First-principles data

Compound	Symmetry	Case	expt.	Theory	Remark	Result
AgBiW2O8	C2/m, #12	-	-	HSE06	-	formation enthalpy -1.73 eV per atom
La3B4	Immm, #71	-	-	HSE06	doubtful: it includes the strain energy of another functional's geometry	formation enthalpy -0.34 eV per atom
NiCu8Ga6	R-3, #148	(0001)-oriented surface, 9.9 Å slab	-	r²SCAN	-	work function 4.27 eV
MgCd3S2Se2	Amm2, #38	neutral sulfur-site vacancy (next to 4 Cd), supercell size: 32 atoms, reference: pure elements	-	r²SCAN	-	E_form 2.96 eV
SrPt3Si2	P6/mmm, #191	tin replacing silicon, 1 out of 12	-	r2SCAN+rVV10+SOC	doubtful: it includes the strain energy of another functional's geometry	ΔE_sub 0.71 eV
Fe2Bi3SbF16	Cm, #8	-	-	PET-OMat-S (machine-learned potential)	-	volume per atom 15.3 Å³ per atom
PtTeCl2	P2_1/m, #11	antimony replacing platinum, 1 out of 8	-	HSE06	doubtful	calculated widest band gap in the vicinity of the Fermi level 0.770 eV
Ti2W	P2_1/m, #11	(010)-oriented surface, 6.7 Å slab	-	HSE06	doubtful: it includes the strain energy of another functional's geometry	γ_surf 2.38 J/m²
MnGaGe	P4/nmm, #129	lead replacing germanium, 1 out of 8	-	N12	-	mean density of states in a window of roughly ±0.4 eV centred on E_F 0.588 states/eV per atom; spin polarisation in the vicinity of the Fermi level -39.63 %; total magnetic moment per cell 12.94 μ_B; highest spin moment of any atom 1.801 μ_B
double perovskite Ba2MgUO6	-	-	-	HSE06	-	calculated widest band gap in the vicinity of the Fermi level 3.980 eV; calculated HOMO-LUMO gap 3.980 eV
HfTa3C2As2	P3m1, #156	-	-	r2SCAN+SOC	-	mean density of states in a window of roughly ±0.4 eV centred on E_F 0.256 states/eV per atom
Rb2PbO3	Pnma, #62	-	volume = 20.16 Å³/atom (diffraction)	GGA-PBEsol	-	volume per atom 20.1 Å³ per atom
Co3AgCu2	P3m1, #156	-	-	optPBE-vdW	-	calculated band-gap energy 0.00 eV
MgCN2	Pnma, #62	sulfur replacing nitrogen (site 2 of 2), 1 out of 16	-	SevenNet-0 (machine-learned potential)	-	ΔE_sub 1.32 eV
ordered In0.5Ga0.5As	I-42m, #121	germanium replacing indium (site 1 of 2), 1 out of 8	-	PET-OMAD-S (machine-learned potential)	-	ΔE_sub 0.63 eV
YSi2	-	(110) film, thickness of about 8 Å, with substitution of the outermost Y by Lu	-	HSE06	-	calculated band-gap energy 0.00 eV
AlBP2	Pmn2_1, #31	neutral aluminum self-interstitial, supercell size: 32 atoms, reference: pure elements	-	LDA	doubtful: it includes the strain energy of another functional's geometry	E_form 1.43 eV
Mg2Ir5B2Ge	P4/mbm, #127	gallium replacing boron, 1 out of 8	-	BEEF-vdW	-	mean density of states in a window of roughly ±0.4 eV centred on E_F 0.199 states/eV per atom
KNCO	R3m, #160	silicon replacing nitrogen, 1 out of 16	-	BEEF-vdW	-	total magnetic moment per cell 1 μ_B; highest spin moment of any atom 0.183 μ_B
Y2Sb	Pnma, #62	(001)-oriented surface, 14.4 Å slab	-	r²SCAN	-	γ_surf 0.97 J/m²
Y2Ir3Ga	P6_3/mmc, #194	silicon replacing gallium, 1 out of 6	-	r²SCAN	-	ΔE_sub -0.71 eV
GdSF	P4/nmm, #129	neutral gadolinium-site vacancy, 24-atom simulation cell	-	GGA-PBEsol	doubtful	total magnetic moment per cell 46.44 μ_B; highest spin moment of any atom 6.870 μ_B
PtAu8Ag6	R-3	-	-	HSE06	doubtful: it includes the strain energy of another functional's geometry	formation enthalpy 0.00 eV per atom
Y6C2NTe3	C2/m	(010) surface, 5.6 Å film	-	SOGGA	doubtful: it includes the strain energy of another functional's geometry	γ_surf 1.50 J/m²
Cr4NiGaS8	I-4m2, #119	neutral sulfur-site vacancy (next to 3 Cr and 1 Ga), 28-atom simulation cell	-	r2SCAN+rVV10	doubtful: the cells may be in different spin or electronic states, so their differences needn't come from the stated change	mean density of states in a window of roughly ±0.4 eV centred on E_F 0.181 states/eV per atom; spin polarisation in the vicinity of the Fermi level -41.24 %
Sn3As2Se6	P-3, #147	antimony replacing tin (6-fold site), 1 out of 9	-	r²SCAN	-	cell length a 7.287 Å; c 6.770 Å; average of the 6 shortest interatomic distances from the doping site 2.879 Å; per-atom volume change ΔV/V_0 -0.789 %
HfPdCu	I4mm, #107	(110)-oriented surface, 11.9 Å slab	-	BLYP	-	mean density of states in a window of roughly ±0.2 eV centred on E_F 0.566 states/eV per atom
TlGeSbBr6	P312, #149	-	-	N12	-	mean electronic dielectric constant ε_∞ 4.637; long-wavelength refractive index n_∞ averaged over polarisation directions 2.153
Ti2In2N	R-3m, #166	(10-11)-oriented surface, 10.8 Å slab	-	GGA-PBEsol	-	calculated band-gap energy 0.00 eV
CsMgBi	P4/nmm, #129	(100)-oriented surface, 5.0 Å slab	-	HSE06	-	calculated E_g (direct) 1.342 eV
BaPdTe	-	(110) film, about 11 Å thick (on the ordered crystal's own axes)	-	HISS	-	calculated E_g (direct) 1.284 eV
BaIrRh2In4	R-3m	(10-10) surface, 3.9 Å film	-	r2SCAN+SOC	-	work function 3.81 eV